Compound & Space group & Case & Functional & Remark & Result & measured \\
\hline
α-nickel sulphide & - & - & r²SCAN & - & density of states within about 0.2 eV of the Fermi energy 0.652 states/eV per atom; Fermi velocity averaged over the Fermi surface 3.475 10⁵ m/s & - \\
GaAl3O6 & R3, #146 & +1.6% (0001) biaxial strain & HSE06@PBE & - & theoretical VBM–CBM gap 5.9 eV & GaAl3O6 (alloy, R-3c): band gap 7.88 eV (film, XPS energy-loss onset) \\
TaRuCo2 & P4/mmm, #123 & - & MACE-MPA-0 (machine-learned potential) & - & bulk modulus B0 251 GPa & - \\
PtSe & - & two-dimensional structure, same cell size and shape as PtTe & DFT-LDA & - & electron work function 5.4 eV & - \\
InGa3Se4 & Cm, #8 & -1.6% (100) biaxial strain & rev-vdW-DF2 & - & effective mass of electrons 0.10 mₑ & - \\
BaSnHf2O6 & Pmm2, #25 & - & RPBE & - & theoretical VBM–CBM gap 3.3 eV & - \\
rock-salt TiN & Fm-3m & -1% uniaxial strain along [001] & GGA-PBE & doubtful: it includes the strain energy of another functional's geometry & energy relative to the unstrained structure 5.280 meV/atom & - \\
tantalum disulphide & R-3m, #166 & - & PBE+D3(BJ) & - & mean atomic volume 19 Å^3/atom & TaS2 (Fmm2): volume 35.06 Å³/atom (diffraction) \\
LaAl6 & Pm-3m & - & PBEsol+SOC & doubtful: the average over energy may be far from the value at the Fermi level itself, and can even change the other way & density of states within about 0.2 eV of the Fermi energy 1.763 states/eV per atom & - \\
CdZn4O5 & Cm & -1.6% biaxial strain in the (001) plane & GGA-PBEsol & doubtful: the gap is so narrow that the bands may be inverted & effective mass of electrons 0.06 mₑ & - \\
Cu3Au-type PaIr3 & - & (001) in-plane biaxial strain of +2.4%, no out-of-plane cell relaxation & PET-MAD-S 1.6 (machine-learned potential) & - & lowest zone-center optical phonon frequency (negative if imaginary) 98.58 1/cm & - \\
HfSi4C5 & Cm, #8 & - & GLLB-SC & - & theoretical VBM–CBM gap 2.4 eV & - \\
Sc2InAlO6 & R3, #146 & under an applied pressure of 6 GPa & HSE03 & - & theoretical minimum direct energy gap 5.589 eV & - \\
Zn2SbI & P3m1, #156 & - & DFT-LDA & doubtful & G_VRH 12.39 GPa; Hill Young's modulus EH 33.25 GPa; elastic constant C11 66.28 GPa; elastic constant C12 44.48 GPa; elastic constant C13 13.09 GPa; elastic constant C33 52.65 GPa & - \\
V2W3 & C2/m & +1.2% uniaxial strain along [001] & GGA-PBEsol & - & density of states within about 0.2 eV of the Fermi energy 0.612 states/eV per atom; σ_uniaxial (tensile > 0) 2.723 GPa & - \\
Ti2Nb3ZrN6 & P3m1, #156 & - & SevenNet-l3i5 (machine-learned potential) & - & mean atomic volume 11 Å^3/atom & - \\
tetragonal barium dioxide & - & under uniaxial strain of +3% in the [110] direction & HSE06@PBE & - & theoretical VBM–CBM gap 3.8 eV & - \\
elemental tantalum & Im-3m, #229 & - & revPBE & - & density of states at the Fermi energy 1.314 states/eV per atom; Fermi velocity averaged over the Fermi surface 6.013 10⁵ m/s; G_VRH 69.30 GPa; Hill Young's modulus EH 186.1 GPa; elastic constant C11 270.4 GPa; elastic constant C12 160.1 GPa & shear modulus 69.04 GPa (averaged experimental value referred to 0 K), Young's modulus 186.33 GPa (293 K), C11 260.9 GPa (single crystal, 300 K, adiabatic), C12 157 GPa (bcc, single crystal, 300 K, adiabatic) \\
LiPd2Sb & Fm-3m & - & PET-OMat-S (machine-learned potential) & - & ΔHf -0.6 eV atom⁻¹ & - \\
Mg7V & Fm-3m, #225 & - & GGA-PBE & not the ground state & elastic constant C44 37.30 GPa; highest spin moment of any atom 2.462 Bohr magnetons; Poisson's ratio (Voigt–Reuss–Hill average) 0.336 & - \\
TiTaNbC3 & I4mm, #107 & under uniaxial strain of +1% in the [110] direction & r²SCAN & - & density of states within about 0.2 eV of the Fermi energy 0.316 states/eV per atom; energy relative to the unstrained structure 2.005 meV/atom; σ_uniaxial (tensile > 0) 6.056 GPa & - \\
In8TeSeS6 & Cm, #8 & -0.5% (010) biaxial strain & GGA-PBE & - & theoretical minimum direct energy gap 1.426 eV & - \\
LiIn2H6 & P321, #150 & - & PET-OMat-S (machine-learned potential) & - & lowest zone-center optical phonon frequency (negative if imaginary) -133.8 1/cm & - \\
YSc2In2N5 & R3m, #160 & - & PET-MAD-S 1.6 (machine-learned potential) & - & G_VRH 109.4 GPa; Hill Young's modulus EH 273.1 GPa; elastic constant C11 356.1 GPa; elastic constant C12 103.3 GPa; elastic constant C13 87.08 GPa; elastic constant C33 359.8 GPa & - \\
tetragonal perovskite lead(II) titanate & - & - & revPBE & - & mean atomic volume 14 Å^3/atom & volume 12.63 Å³/atom (diffraction) \\
HfZrN2 & P4/mmm, #123 & (001) in-plane biaxial strain of +1.6%, no out-of-plane cell relaxation & GGA-PBE & - & density of states within about 0.2 eV of the Fermi energy 0.330 states/eV per atom; Fermi velocity averaged over the Fermi surface 9.658 10⁵ m/s; energy relative to the unstrained structure 11.57 meV/atom; mean biaxial stress (tension positive) 9.273 GPa & - \\
In2GaPAs2 & P3m1, #156 & - & r²SCAN & - & theoretical VBM–CBM gap 0.1 eV & - \\
rock-salt LaSb & Fm-3m & +1.5% biaxial strain in the (001) plane, other dimensions held & revPBE+D3(BJ)-ATM & without LO-TO splitting & highest-frequency Γ mode without LO–TO splitting 132 1/cm & - \\
GaAl3S6 & Cm & - & SevenNet-0 (machine-learned potential) & - & bulk modulus B0 73 GPa & - \\
ZrSe2 & P42/nmc & - & GGA-PBE & - & mean atomic volume 24 Å^3/atom & - \\
Cd2ZnCl6 & C2/m, #12 & (010) in-plane biaxial strain of +1.6%, no out-of-plane cell relaxation & DFT-LDA & - & energy relative to the unstrained structure 2.374 meV/atom; mean biaxial stress (tension positive) 1.020 GPa & - \\
Os2N3F3 & C2, #5 & - & rev-vdW-DF2 & - & ΔHf -0.6 eV atom⁻¹ & - \\